{"compound": "Ca2TiSnO6", "space_group": "Pmm2", "method": "PBE", "calculated minimum direct energy gap [eV]": 3.275}
{"compound": "indium fluoride", "space_group": "R-3c", "system": "P = 12 GPa", "method": "PBE0@PBE", "calculated minimum direct energy gap [eV]": 7.370, "measured": "InF3 (R-3c) at ambient pressure: band gap 8.2 eV"}
{"compound": "Sr2PbSnO6", "space_group": "C2/m", "system": "+4.5% biaxial strain in the (001) plane", "method": "HSE06@PBE", "calculated minimum direct energy gap [eV]": 1.516}
{"compound": "HgZnPI", "space_group": "Pmm2", "method": "mBJ", "calculated minimum direct energy gap [eV]": 2.054}
{"compound": "α-lithium nitride", "system": "+1% uniaxial strain parallel to [0001]", "method": "PBEsol+D3(BJ)", "calculated minimum direct energy gap [eV]": 1.227}
{"compound": "Bi4Sb2Te9", "system": "2D form", "method": "HSE06", "calculated minimum direct energy gap [eV]": 1.394}
{"compound": "calcite-type zinc carbonate", "method": "GW (G0W0@PBE)", "calculated minimum direct energy gap [eV]": 6.823}
{"compound": "Ga5AlN6", "space_group": "R3", "system": "-0.8% uniaxial strain parallel to [0001]", "method": "PBE", "calculated minimum direct energy gap [eV]": 2.121}
{"compound": "Ba3ZrHf2O9", "space_group": "P4/mmm", "system": "biaxial ε∥ = +0.5%, (001) plane", "method": "HSE06@PBE", "calculated minimum direct energy gap [eV]": 5.380}
{"compound": "θ-Al2O3", "space_group": "C2/m", "system": "at 2.5 GPa", "method": "mBJ", "calculated minimum direct energy gap [eV]": 6.811, "measured": "Al2O3 (α, R-3c) at ambient pressure: band gap 8.8 eV (300 K)"}
{"compound": "orthorhombic magnesium silicon nitride", "system": "-1% uniaxial strain parallel to [100]", "method": "HSE06@PBE", "calculated minimum direct energy gap [eV]": 5.829, "measured": "MgSiN2 (Pna21): smallest direct gap 6.35 eV (film, optical transmittance)"}
{"compound": "HZO", "space_group": "P-4m2", "system": "+4.5% [001]/[110] shear strain", "method": "GW (G0W0@PBE)", "calculated minimum direct energy gap [eV]": 6.016}
{"compound": "vacancy-ordered double perovskite cesium hexachloroplumbate(IV)", "system": "uniaxial [111] strain of +2.25%, laterally clamped", "method": "PBE", "calculated minimum direct energy gap [eV]": 1.433}
{"compound": "Pb2HfSnO6", "space_group": "Pmm2", "system": "same cell size and shape as Pb2TiSnO6", "method": "PBE", "calculated minimum direct energy gap [eV]": 2.476}
{"compound": "GeSi3O8", "space_group": "C2", "system": "uniaxial [001] strain of -3%, laterally clamped", "method": "PBEsol", "calculated minimum direct energy gap [eV]": 4.740}
{"compound": "zinc gallium selenide", "system": "2D form", "method": "HSE06", "calculated minimum direct energy gap [eV]": 1.715}